Simulation summary

When orthorhombic silicon disulfide is calculated with r2SCAN+rVV10, the ΔEf is -0.75 eV/atom. Measurements on it find a formation enthalpy of -250.6 kJ/mol (298 K).
We ran rVV10 on thallous oxide (R-3m) and found that its ΔEf is -0.68 eV/atom. Experimentally, it has a formation enthalpy of -167 kJ/mol (298 K, Kubaschewski thermochemical tables).
When ferrous oxide (Fm-3m) is calculated with PBEsol, the average volume per atom is 9.3 A^3/atom. Experimentally, it has a volume of 10.12 Å³/atom (298 K, diffraction).
We ran MACE-MPA-0 (a learned potential that was trained on PBE), at its own relaxed structure and not DFT's on gold trichloride (P2_1/c) and found that its ΔEf is -0.26 eV/atom. Experiment gives it a formation enthalpy of -118 kJ/mol (monoclinic, 298.15 K).
We ran r2SCAN on TiAl3-type TaPd3 and found that its average volume per atom is 15.2 A^3/atom. When it is measured, the volume is 15.01 Å³/atom (diffraction).
We ran rev-vdW-DF2 on K2FeGe3Se8 (P2_1) and found that its ΔEf is -0.50 eV/atom.
We ran B3LYP on GdIn3 (Pm-3m) and found that its Gd spin magnetic moment ms is 7.18 μ_B.
We ran BEEF-vdW on MnPd (Pm-3m) and found that its ΔEf is -0.38 eV/atom.
When calcite-type gallium borate is calculated with r2SCAN+D4, the lattice constant a is 4.564 Å and the c lattice constant is 14.143 Å. As measured, it has a = 4.566, c = 14.176 Å (single crystal, 100 K, single-crystal X-ray diffraction).
When Cr23C6 (Fm-3m) is calculated with PBE0, the calculated band gap is 0.53 eV. When Cr23C6 (Fm-3m) is measured, the band gap is 0 eV (metallic, no gap).
We ran r2SCAN+D3 on potassium dimolybdate (P-1) and found that its static dielectric constant κ is 10.5. Measurements on it find a static permittivity of 7.5 (ceramic, microwave, conventionally sintered).
When rock-salt VO (Fm-3m) is calculated with PBE+D3, the calculated band gap is 0.00 eV.
When strontium bismuth niobate (Cmc2_1) (geometry optimized with r2SCAN) is calculated with HSE06 with spin-orbit coupling, the calculated band gap is 3.67 eV. Measurements on it find a band gap of 3.43 eV (orthorhombic).
We ran B3LYP on TlCr5Se8 (C2/m) and found that its average volume per atom is 23.2 A^3/atom. Measurements on it find a volume of 20.76 Å³/atom (diffraction).
When KYbSiS4 (P2_1) is calculated with vdW-DF-cx, the ΔEf is -1.33 eV/atom.
We ran optB88-vdW on lithium fluoride (remark: without LO-TO splitting) and found that its top zone-centre optical mode is 302 cm-1. When LiF (Fm-3m) is measured, the highest zone-centre phonon is 305.2 cm⁻¹.
When argyrodite Ag8GeS6 is calculated with optB88-vdW (remark: it relaxed far from the starting structure), the ΔEf is -0.17 eV/atom. In the lab, it shows a formation enthalpy of -0.214 eV/atom (298 K, EMF).
When silver tantalate (R3c) is calculated with PBEsol, the calculated direct gap Eg^dir is 1.86 eV.
When CaZn2N2 (P-3m1) is calculated with r2SCAN+D4, the average volume per atom is 12.1 A^3/atom.
We ran PBE on tetragonal thallium indium diselenide and found that its lattice constant a is 8.275 Å and its c lattice constant is 6.967 Å. In experiments on it, a = 8.064, c = 6.833 Å (diffraction).
When Dy4GaSbS9 (Aea2) is calculated with r2SCAN, the lattice constant a is 13.490 Å, the cell length b is 13.839 Å and the c lattice constant is 14.101 Å. In the lab, it shows a = 13.476, b = 13.81, c = 14.011 Å (293 K, diffraction, on the paper's own axes).
When Fe2MnGa (Fm-3m) is calculated with PBEsol, the Fe spin magnetic moment ms is 0.00 μ_B and the Mn spin magnetic moment ms is 2.19 μ_B.
We ran PET-OMATPES (a learned potential that was trained on r2SCAN), at its own relaxed structure and not DFT's on Ru2TiGe (Fm-3m) and found that its ΔEf is -0.76 eV/atom.
When zinc-blende magnesium sulphide is calculated with LDA, the calculated direct gap Eg^dir is 3.37 eV.